Computed values

RbZnP (rubidium zinc phosphide) [P6₃/mmc] was studied in TM, where its volume per atom equals 25.4 Å^3/atom.
the Zr-Pt-Al compound ZrPtAl [P6₃/mmc] was studied in r2SCAN+SOC, where its volume per atom equals 17.2 Å^3/atom.
Within MACE-MPA-0 (machine-learned potential), Er₂BiTe (erbium bismuth telluride) [R-3m] is found to have a volume per atom of 29.8 Å^3/atom.
AgTlTe (silver thallium telluride) [Pnma] (+0.8% (001) biaxial strain) was studied in r2SCAN+rVV10, where its volume per atom equals 27.8 Å^3/atom. Experimentally, unstrained AgTlTe (Pnma) has a volume of 27.44 Å³/atom (diffraction).
Within DFT-LDA, Fe2CoIr6 [P-31m] (+4.5% biaxial strain in the (0001) plane) is found to have a volume per atom of 13.8 Å^3/atom.
Within PET-OMat-S+D3(BJ) (machine-learned potential), CsBiSTe [R3m] is found to have a volume per atom of 34.8 Å^3/atom.
the Cd-Al compound Cd₄Al [Immm] was studied in BEEF-vdW, where its volume per atom equals 22.4 Å^3/atom.
Within HSE06 hybrid DFT, Zn₃SeC₃ [P-6m2] is found to have a volume per atom of 13.2 Å^3/atom.
TlGaCl₃F₃ [P1] was studied in BLYP, where its volume per atom equals 21.7 Å^3/atom.
Within PET-OMAD-S+D3(BJ) (machine-learned potential), 4H-SnS2 [P63mc] (remark: doubtful: it relaxed to a cell whose proportions differ from the given one's by over 8%) is found to have a volume per atom of 21.1 Å^3/atom.
Within DFT (PBEsol), SrCuNiP₂ (strontium copper nickel phosphide) [I-4m2] is found to have a volume per atom of 15.4 Å^3/atom.
In2GaN3 [Cmc21] was studied in DFT (PBEsol), where its volume per atom equals 14.0 Å^3/atom.
Within MACE-MPA-0 (machine-learned potential), NaCa2InBr6 [R3] is found to have a volume per atom of 34.5 Å^3/atom.
Ba₃Sc₄O₉ (barium scandium oxide) [R-3] was studied in rigid-ion Morse (force field), where its volume per atom equals 14.6 Å^3/atom.
Ce₂O₂Te [P-3m1] was studied in DFT (PBEsol), where its volume per atom equals 20.2 Å^3/atom. Measurements on Ce2O2Te (I4/mmm) find a volume of 21.38 Å³/atom (diffraction).
YZrC2 [P4/mmm] was studied in DFT (PBEsol), where its volume per atom equals 14.1 Å^3/atom.
Within optPBE-vdW, TaO [P4/nmm] (-1.2% uniaxial strain along [001]) is found to have a volume per atom of 11.7 Å^3/atom. Measurements on unstrained TaO (Fm-3m) find a volume of 10.81 Å³/atom (diffraction).
Ba₂CuSi (barium copper silicide) [R3m] was studied in PET-OMAD-S (machine-learned potential), where its volume per atom equals 35.5 Å^3/atom.
Within r2SCAN meta-GGA, GaVO₄ (gallium vanadium oxide) [P2/c] is found to have a volume per atom of 9.6 Å^3/atom.
GaS (gallium sulfide) [R-3m] (uniaxial [0001] strain of -0.5%) was studied in DFT-LDA, where its volume per atom equals 20.7 Å^3/atom. Measurements on unstrained GaS (P63/mmc) find a volume of 21.57 Å³/atom (diffraction).
the Mg-Cd-In-Bi compound MgCdInBi [Pmmm] (uniaxial [001] strain of -2.4%) was studied in HSE06 hybrid DFT, where its volume per atom equals 25.5 Å^3/atom.
Within DFT (PBEsol), NaAg₃ZrS₄ (sodium silver zirconium sulfide) [P-43m] is found to have a volume per atom of 24.3 Å^3/atom.
Within vdW-DF3-opt2, Sc₂Ni₄BCSi₂ [Amm2] is found to have a volume per atom of 11.6 Å^3/atom.
Within vdW-DF, InSb₂O₄Br [P4/mmm] is found to have a volume per atom of 17.6 Å^3/atom.